r²SCAN gives a neutral Ar$_\text{i}$ center in hexagonal Li$_{3}$As (space group P6$_{3}$/mmc) (24-site supercell, μ_As at the As-rich limit) a formation energy of 2.60 eV.
r²SCAN predicts that LaPd6Te2 (space group I4mm) has a volume of 20.4 Å³ per atom.
DFT-LDA predicts that a (001) slab of tetragonal NbW (space group P4/nmm) (film thickness 6.5 Å) has a work function of 4.13 eV.
PET-OMat-S+D3(BJ) (machine-learned potential) predicts that a neutral Cs$_\text{Rb}$ center in orthorhombic CsRbH$_{2}$ (space group Cmmm) (+1.2% biaxial (110) strain, 32-atom supercell, elemental reference states) (remark: doubtful) has a formation energy of -0.03 eV.
rVV10 gives rhombohedral Ag2RhCl6 (space group R-3, #148) (remark: without LO-TO splitting) a highest zone-center phonon frequency of 297 cm⁻¹.
HSE predicts that cubic Co$_{2}$AlGe (space group Fm$\bar{3}$m) has a density of states within about 0.4 eV of the Fermi level of 0.227 states/eV per atom, a spin polarisation near the Fermi level of 5.49 % and a largest spin moment on one atom of 1.008 μB.
DFT-LDA gives a H$_\text{O}$ center in rhombohedral LaAlO$_{3}$ (space group R$\bar{3}$c) (substituted fraction x = 1/24) a computed widest gap near the Fermi level of 3.471 eV and a computed gap between filled and empty levels of 0.000 eV. Experiment gives undoped LaAlO3 (perovskite, R-3c) a band gap of 5.6 eV.
GGA-PBEsol predicts that an O$_\text{B}$ center in orthorhombic FeNiB (space group Pnma) (substituted fraction x = 1/8) has a substitution energy of 0.84 eV.
GGA-PBEsol predicts that cubic Ta$_{3}$TiMn$_{8}$Al$_{4}$ (space group Pm$\bar{3}$m) has an energy of mixing from TiMn2Al and TaMn2Al in the Fm-3m structure of 0.763 meV/atom.
AM05 predicts that a Ta$_\text{W}$ center in trigonal WH (space group P$\bar{3}$m1) (substituted fraction x = 1/18) has a density of states within about 0.4 eV of the Fermi level of 0.392 states/eV per atom.
HSE predicts that orthorhombic Lu$_{2}$S$_{2}$Te (space group Immm) has a computed band gap of 2.53 eV.
HSE gives monoclinic Cs$_{2}$Zn$_{2}$STe$_{2}$ (space group C2/m) a shortest distance between two atoms of 2.303 Å.
DFT-LDA predicts that a (101) slab of tetragonal Ag$_{2}$HgI$_{4}$ (space group I$\bar{4}$2m) (film thickness 5.7 Å) has an ionization potential of 6.08 eV.
TASK gives a (100) slab of tetragonal MgVGe (space group P4/nmm) (film thickness 5.7 Å) (remark: doubtful) a density of states within about 0.2 eV of the Fermi level of 0.434 states/eV per atom, a spin polarisation near the Fermi level of 2.82 % and a largest spin moment on one atom of 2.215 μB.
vdW-DF-cx gives orthorhombic MgZnSe$_{2}$ (space group Pmn2$_{1}$) a volume of 25.1 Å³ per atom.
HSE predicts that a B$_\text{In}$ center in zinc-blende InAs (3.7% B doping) has a computed widest gap near the Fermi level of 0.506 eV and a computed gap between filled and empty levels of 0.506 eV. When undoped InAs (F-43m) is measured, the band gap is 0.36 eV.
LAK predicts that a neutral Al$_\text{Fe}$ center in cubic FeAl$_{2}$ (space group Fd$\bar{3}$m) (24 atoms per supercell) has a density of states within about 0.4 eV of the Fermi level of 0.578 states/eV per atom.
GGA-PBEsol gives a (100) slab of tetragonal Cs$_{2}$MoOF$_{5}$ (space group I4mm) (film thickness 6.4 Å) a net magnetic moment of 0.11 μB per atom.
GGA-PBEsol gives an Ag$_\text{Mn}$ center in rock-salt MnN (space group Fm$\bar{3}$m) (substituted fraction x = 1/16) (remark: not the ground state) a substitution energy of 4.44 eV.
DFT-LDA predicts that orthorhombic InAl$_{3}$P$_{3}$As (space group Amm2) has a computed widest gap near the Fermi level of 0.893 eV and a computed gap between filled and empty levels of 0.893 eV.
PET-OMAD-S (machine-learned potential) predicts that tetragonal AgCu$_{5}$Zn$_{4}$ (space group P4/mmm) has a volume of 12.7 Å³ per atom.
r²SCAN predicts that a (110) slab of tetragonal AgCu$_{4}$Zn$_{5}$ (space group P4/mmm) (film thickness 6.0 Å) has a mean distance to the nearest neighbour of 2.506 Å, a distance between the film's outermost nuclei of 4.382 Å and a shortest distance between two atoms of 2.434 Å.
r²SCAN predicts that tetragonal Y$_{2}$IrRh$_{3}$Ge$_{4}$ (space group P$\bar{4}$m2) has a lattice constant a of 4.115 Å and a lattice constant c of 10.30 Å.
HSE predicts that a (0001) slab of trigonal RhPd$_{2}$In$_{6}$ (space group P$\bar{3}$m1) (film thickness 10.8 Å) (remark: doubtful: it includes the strain energy of another functional's geometry) has a surface energy of 0.79 J/m².
r²SCAN predicts that the (010) surface of InGaAlP3 (space group Cc) (5.9 Å film) has an electron affinity of 4.51 eV.
HSE gives Al substituting for Cu in infinite-layer SrCuO2 (space group P4/mmm) (12.5% Al) a density of states within about 0.4 eV of the Fermi level of 0.125 states/eV per atom.
rev-vdW-DF2 predicts that La2Bi2O4IBr3 (space group I4mm) has a volume of 22.7 Å³ per atom.
r2SCAN-L gives tetragonal BaIrGe (space group P4/nmm) a computed band gap of 0.00 eV.
HSE gives Au substituting for Ge in In4GeS3 (space group Pmmn) (1 in 4) a density of states within about 0.4 eV of the Fermi level of 0.160 states/eV per atom.
r²SCAN gives orthorhombic Y$_{6}$Ni$_{6}$AlGa$_{2}$ (space group Immm) a formation energy of -0.57 eV per atom.
HSE predicts that tetragonal Zr$_{4}$CuAs (space group P4/mcc) has a density of states within about 0.4 eV of the Fermi level of 0.680 states/eV per atom.
r²SCAN gives a Bi$_\text{V}$ center (next to 6 Se) in trigonal Hf$_{3}$V$_{2}$Se$_{9}$Te (space group P3m1) (substituted fraction x = 1/6) a density of states within about 0.4 eV of the Fermi level of 0.282 states/eV per atom, a spin polarisation near the Fermi level of 62.36 %, a net spin moment of the cell of 4.577 μB and a largest spin moment on one atom of 1.534 μB.